DFT results

Calculations on YMoN2 [Pnma, no. 62] with r2SCAN yield a formation energy of -1.31 eV per atom. With a photodiode's simulation (drift-diffusion, with HSE06's gap and AMSET on r2SCAN's bands), we obtain for SnS2 [I-42d, no. 122] a photodiode bandwidth of 5.96 GHz, a bandwidth-efficiency product of 5.96 GHz, a saturation current density of 431.6 A/cm² and a quantum efficiency at 213 nm of 100 %. With PBEsol, with HSE06's band energies, we obtain for orthorhombic BaSi2 an acoustic phonons' share of the electrons' resistance, to the nearest 5% of 5 %, a momentum relaxation time of electrons of 18 fs, an electron mobility from full matrix elements, along the best axis of 67 cm²/(V s), a size of the Seebeck coefficient with 10¹⁸ electrons per cm³, by that model of 450 μV/K, an electrons' density-of-states mass on HSE06's bands of 1.03 mₑ and a weighted electron mobility, the mobility times the density-of-states mass to the power 3/2 of 53 cm²/(V s). With r2SCAN, we obtain for a (011)-oriented surface of GaSiO3 [P1, no. 1] a surface energy of 0.49 J/m². Calculations on Sr5As2P6 [C2/m, no. 12] with r2SCAN+rVV10 yield a density of 3.72 g/cm³, an energy above competing phases of 67 meV/atom and a cohesive energy of 3.86 eV/atom. With Boltzmann equation in r2SCAN, with Se's mass set to 32.1, we obtain for CdBe3Se4 [R3m] (temperature: 300, mass of: Se, mass: 32.1) a share of the lattice thermal conductivity that is tunnelling between modes at 300 K by the Boltzmann equation in r2SCAN, with one element's mass changed of 1.36 %, a share of the heat-carrying phonons' scattering that is by four-phonon collisions at 300 K by the Boltzmann equation in r2SCAN, with one element's mass changed of 12.0 %, a free path beyond which half of the heat is carried at 300 K by the Boltzmann equation in r2SCAN, with one element's mass changed of 29.7 nm, a lattice thermal conductivity along a at 300 K by the Boltzmann equation in r2SCAN, with one element's mass changed of 16.45 W/(m K), a lattice thermal conductivity along b at 300 K by the Boltzmann equation in r2SCAN, with one element's mass changed of 16.45 W/(m K) and a lattice thermal conductivity along c at 300 K by the Boltzmann equation in r2SCAN, with one element's mass changed of 7.11 W/(m K). With r2SCAN, we obtain for Sc3Rh4Al [R-3m] a volume of 15.7 Å³ per atom. With r2SCAN+rVV10, we obtain for Bi6TiO8(PO4)2 [C2, no. 5] a volume of 13.5 Å³ per atom. With r2SCAN, we obtain for Tb3ReB7 [Cmcm, no. 63] a phonon-limited resistivity at 300 K of 144.4 μΩ cm. Calculations on NiRhGe4 [P4/mmm, no. 123] with r2SCAN, with independent particles yield a film's extinction coefficient k at 193 nm of 2.56, a film's refractive index n at 193 nm of 1.20 and a thickness for an optical density of 3 at 193 nm of 43 nm. Calculations on a (0001)-oriented surface of BaSn2 [P-3m1, no. 164] with r2SCAN+rVV10 yield a work function of 1.70 eV. With r2SCAN, we obtain for Ho3N2 [P-3m1, no. 164] a volume of 17.8 Å³ per atom. Calculations on BeZnSi2P4 [I-4, no. 82] with r2SCANh yield a calculated least direct gap of 2.04 eV, a density of 2.98 g/cm³ and an energy above competing phases of 11 meV/atom. Calculations on Zn2PN3 [Cmc21] with Boltzmann equation in r2SCAN yield a share of the lattice thermal conductivity that is tunnelling between modes at 300 K by the Boltzmann equation in r2SCAN of 0.64 %, a ratio of the best direction's lattice thermal conductivity to the worst's at 300 K by the Boltzmann equation in r2SCAN of 1.25, a lattice thermal conductivity in r2SCAN at 300 K in the worst direction of 26.88 W/(m K), a mean width of the phonons, as a share of their frequency, at 300 K by the Boltzmann equation in r2SCAN of 1.06 % and a mean lattice thermal conductivity at 300 K by the Boltzmann equation in r2SCAN of 30.07 W/(m K). Calculations on the (0001) surface of CaCu4P2 [R-3m] with r2SCAN yield a work function of 3.75 eV. With r2SCAN+rVV10, we obtain for a (100)-oriented surface of ordered CdTe0.8S0.2 [Imm2, no. 44] a surface energy of 0.38 J/m². Calculations on B8 MgTe with HSEsol yield a magnetic moment of 0.00 μB per atom. With r2SCAN+rVV10, we obtain for a (110)-oriented surface of ordered In0.2Al0.8Sb [Imm2, no. 44] a surface energy of 0.84 J/m². Calculations on a (10-12)-oriented surface of Ca3CrS5 [P6_3/mcm, no. 193] with r2SCAN yield a surface energy of 0.68 J/m². With HSE06, we obtain for NiGa2O4 [Imma] a calculated least direct gap of 3.11 eV and a calculated band gap with spin-orbit coupling of 3.10 eV. As measured, NiGa2O4 (alloy, Fd-3m) has a band gap of 3.8 eV (film, spectroscopic ellipsometry). With linear response in r2SCAN, we obtain for thiospinel CuRh2S4 an electron-phonon coupling λ of 0.63. With HSE06+D3, we obtain for Ga2SbSe4 [P4/nnc] a magnetic moment of 0.00 μB per atom. Calculations on the (312) surface of Hf5ZnSnSb2 [Cmcm] with r2SCAN yield a surface energy of 1.53 J/m². Calculations on minrecordite (CaZn(CO3)2) with HSE06 yield a calculated least direct gap of 7.12 eV.